Calculated properties

Formula	Space group	Case	Method	Remark	Result	observed
Pt	Fm-3m	-	DFT-PBEsol	-	DOS within ~0.2 eV of E$_{F}$ 1.794 states/eV per atom; average Fermi velocity 4.367 10⁵ m/s; VRH shear modulus G 66.20 GPa; Young's modulus (Voigt–Reuss–Hill average) 184.6 GPa; C$_{11}$ 359.0 GPa; C$_{12}$ 256.1 GPa	shear modulus = 64 GPa (approximate, depends on sample preparation), Young's modulus = 172 GPa (fcc), C11 = 346.7 GPa (cubic, single crystal), C12 = 245.8 GPa (single crystal, 300 K, inelastic X-ray scattering)
TaRu2Cu	I-4m2	-	DFT (LDA)	-	DOS within ~0.2 eV of E$_{F}$ 1.238 states/eV per atom; average Fermi velocity 2.206 10⁵ m/s	-
SnPtLa	#187	-	r2SCAN+rVV10	-	DOS within ~0.2 eV of E$_{F}$ 0.444 states/eV per atom; average Fermi velocity 4.897 10⁵ m/s	-
HfGe	#225	-	DFT (LDA)	-	DOS within ~0.2 eV of E$_{F}$ 0.275 states/eV per atom; average Fermi velocity 4.894 10⁵ m/s; unscreened plasma energy averaged over polarisation directions 2.799 eV; product of resistivity and electron mean free path, averaged over directions 32.85 10⁻¹⁶ Ω m²	-
SnVO$_{2}$	#166	-	DFT-HSE06	-	DOS within ~0.2 eV of E$_{F}$ 0.107 states/eV per atom; near-E$_{F}$ spin polarization 8.66 %; largest single-site spin moment (m$_{max}$) 1.694 Bohr magnetons	-
InGeTe2	R-3m	+1.5% biaxial strain in the (0001) plane	DFT-PBEsol	-	DOS within ~0.2 eV of E$_{F}$ 0.425 states/eV per atom; average Fermi velocity 7.543 10⁵ m/s; unscreened plasma energy averaged over polarisation directions 5.426 eV; ħω_p,ab 5.254 eV; c-axis unscreened plasma energy 5.754 eV; product of resistivity and electron mean free path, averaged over directions 14.69 10⁻¹⁶ Ω m²	-
Ca3Ag2Ga	P4/mmm	-	DFT-PBEsol	-	DOS within ~0.2 eV of E$_{F}$ 0.609 states/eV per atom	-
PtAgAs	#216	-	DFT-r2SCAN	-	DOS within ~0.2 eV of E$_{F}$ 0.459 states/eV per atom; average Fermi velocity 7.440 10⁵ m/s; unscreened plasma energy averaged over polarisation directions 5.943 eV; product of resistivity and electron mean free path, averaged over directions 10.55 10⁻¹⁶ Ω m²	-
Ni$_{2}$CdSi$_{2}$	#139	-	TM	-	DOS within ~0.2 eV of E$_{F}$ 0.487 states/eV per atom	-
PtPdSi	P4/nmm	-	DFT-HSE06	-	DOS within ~0.2 eV of E$_{F}$ 0.091 states/eV per atom	-
Ga$_{2}$LaBaO$_{6}$	#225	-	DFT-r2SCAN	-	DOS within ~0.2 eV of E$_{F}$ 0.942 states/eV per atom	-
ordered Si$_{0.5}$Sn$_{0.5}$	#8	P = 6 GPa	PBEsol+D3(BJ)	-	DOS within ~0.2 eV of E$_{F}$ 0.093 states/eV per atom	-
Y3AlN	Pm-3m	+1.6% biaxial strain in the (111) plane	DFT-r2SCAN	-	DOS within ~0.2 eV of E$_{F}$ 0.411 states/eV per atom; unscreened plasma energy averaged over polarisation directions 3.176 eV; ħω_p,ab 3.169 eV; c-axis unscreened plasma energy 3.192 eV; product of resistivity and electron mean free path, averaged over directions 22.37 10⁻¹⁶ Ω m²; bulk resistivity × MFP, basal plane 22.39 10⁻¹⁶ Ω m²	-
Zn$_{2}$NiCoZr$_{2}$Sc$_{2}$	#107	P = 2 GPa	DFT (LDA)	doubtful: the average over energy may be far from the value at the Fermi level itself, and can even change the other way	DOS within ~0.2 eV of E$_{F}$ 0.842 states/eV per atom	-
CuIrW	#129	-	DFT-HSE06	-	DOS within ~0.2 eV of E$_{F}$ 0.496 states/eV per atom	-
Ga$_{3}$Pd$_{2}$	#164	-	SCAN	-	DOS within ~0.2 eV of E$_{F}$ 0.239 states/eV per atom	-
LaNa$_{2}$Ba	#123	-	MS1	-	DOS within ~0.2 eV of E$_{F}$ 1.268 states/eV per atom	-
AlPd$_{2}$Hf	#194	-	DFT-PBEsol	-	DOS within ~0.2 eV of E$_{F}$ 0.553 states/eV per atom; VRH shear modulus G 60.07 GPa; Young's modulus (Voigt–Reuss–Hill average) 161.1 GPa; C$_{11}$ 257.7 GPa; C$_{12}$ 133.4 GPa; C$_{13}$ 113.8 GPa	-
CuZnIrTi	#216	-	HSE12s	-	DOS within ~0.2 eV of E$_{F}$ 0.665 states/eV per atom; average Fermi velocity 4.525 10⁵ m/s	-
Rh$_{2}$Ti$_{5}$Ta	#115	-	DFT-HSE06	-	DOS within ~0.2 eV of E$_{F}$ 0.934 states/eV per atom	-
TaZnAg	P4/nmm	on the lattice of TaAuAg	HSE12	-	DOS within ~0.2 eV of E$_{F}$ 0.417 states/eV per atom	-
NbZr$_{2}$C$_{2}$N	#164	-	DFT-HSE06	-	DOS within ~0.2 eV of E$_{F}$ 0.192 states/eV per atom	-
Ga$_{2}$InBAs$_{4}$	#160	-	optB88-vdW	-	DOS within ~0.2 eV of E$_{F}$ 0.037 states/eV per atom	-
NbS$_{2}$	#160	in the NbSe$_{2}$ lattice	vdW-DF3-opt2	-	DOS within ~0.2 eV of E$_{F}$ 1.075 states/eV per atom; average Fermi velocity 1.836 10⁵ m/s	-